DFT results

Task: estimate the r²SCAN result for HfWSi (space group No. 62).
Answer: volume 16.4 Å³/atom

Q: What does r²SCAN give for TiAl2 (space group No. 139)?
A: The volume is 16.0 Å³/atom.
Experiment gives TiAl2 (Cmmm) a volume of 16.09 Å³/atom (diffraction).

Task: estimate the r2SCAN+rVV10 result for RbHgCrO4 (space group C2/m).
Answer: volume 17.0 Å³/atom

Q: What does r²SCAN give for Na2BeF4 (space group No. 14)?
A: The volume is 11.0 Å³/atom.
In experiments on Na2BeF4 (P21/c), the volume is 12.51 Å³/atom (diffraction).

Q: What does r²SCAN give for LiGa3 (space group I4/mmm) (no spin)?
A: The volume is 16.1 Å³/atom.

Task: estimate the r²SCAN result for RbYBr4 (space group No. 36).
Answer: volume 38.1 Å³/atom

Task: estimate the r²SCAN result for YMgIn (space group No. 189).
Answer: volume 25.4 Å³/atom

Task: estimate the r²SCAN result for Bi2AlReO8 (space group Pm).
Answer: volume 15.1 Å³/atom

Q: What does r²SCAN give for LaRh5Pd2Ga9 (space group I4mm)?
A: The volume is 15.5 Å³/atom.

Q: What does r²SCAN give for LiAlF4 (space group C2/c)?
A: The volume is 11.2 Å³/atom.

Task: estimate the r2SCAN+rVV10 result for LiSr2NH2 (space group No. 62).
Answer: volume 16.5 Å³/atom

Q: What does PBEsol give for Cu3GaSe4 (space group No. 115)?
A: The volume is 20.6 Å³/atom.

Task: estimate the r²SCAN result for Os2B3 (space group No. 194).
Answer: volume 9.6 Å³/atom

Task: estimate the r2SCAN+rVV10 result for CuPO2F2 (space group No. 12).
Answer: volume 14.3 Å³/atom

Q: What does r²SCAN give for Mg4AgAu2Bi (space group No. 123)?
A: The volume is 19.9 Å³/atom.

Q: What does r²SCAN give for Zr2TiZn (space group P4/mmm) (no spin)?
A: The volume is 19.5 Å³/atom.

Q: What does PBE give for Nb2CuN (space group No. 194)?
A: The volume is 13.9 Å³/atom.

Q: What does r²SCAN give for Mg2HfAl5B4 (space group No. 187)?
A: The volume is 13.9 Å³/atom.

Q: What does r²SCAN give for PaZn3 (space group P63/mmc)?
A: The volume is 18.3 Å³/atom.

Task: estimate the PBE result for Mg2Pd (space group Pnma).
Answer: volume 18.0 Å³/atom

Q: What does r²SCAN give for calcite CaCO3 (space group R-3c)?
A: The volume is 12.3 Å³/atom.
Experiment gives CaCO3 (R-3c) a volume of 12.27 Å³/atom (diffraction).

Q: What does r²SCAN give for TaRuP (space group Pnma)?
A: The volume is 13.9 Å³/atom.

Q: What does r2SCAN+rVV10 give for SiSe2 (space group No. 14)?
A: The volume is 26.6 Å³/atom.
In experiments on SiSe2 (Ibam), the volume is 28.28 Å³/atom (diffraction).

Task: estimate the r2SCAN+rVV10 result for Tl3InCl4 (space group Pmm2).
Answer: volume 29.2 Å³/atom